Computed values

crystal, space group, functional, remark, result, expt.
C6H4Br2O2S, Pc, r2SCAN+D3(BJ), -, mean electron mass 1.01 electron masses, -
AlZn2Zr5, I4/mmm, BEEF-vdW, -, density of states within about 0.2 eV of the Fermi level 0.920 states/eV per atom, -
Mn2CoZn, F-43m, r²SCAN, not the ground state, lattice constant a 5.912 Å; density 7.528 g/cm³; mean distance to the nearest neighbour 2.560 Å, -
BiNbO4, P2/c, WC, -, computed smallest direct gap 2.179 eV, "BiNbO4 (P-1): band gap 3.36 eV (powder, diffuse reflectance)"
SrSnO3, R-3, rigid-ion Morse (force field), -, elastic constant C44 48.23 GPa; Poisson's ratio (Hill average) 0.300; longitudinal speed of sound in a polycrystal 5.604 km/s; transverse speed of sound in a polycrystal 2.996 km/s; elastic Debye temperature 405.3 K, -
NiPd2ZrGe2, P-4m2, GGA-PBEsol, -, density of states within about 0.2 eV of the Fermi level 0.750 states/eV per atom, -
MnAl (manganese aluminum), Pm-3m, r2SCAN+SOC, -, "density of states within about 0.2 eV of the Fermi level 0.511 states/eV per atom; largest spin moment on one atom 3.276 μB; largest orbital moment on one atom, in size 0.013 μB", "MnAl (τ, P4/mmm): ordered moment 1.94 μB (for Mn)"
PdZrSi, P-62m, HSE06, doubtful: it includes the strain energy of another functional's geometry, energy relative to the Pnma structure 56.66 meV/atom, -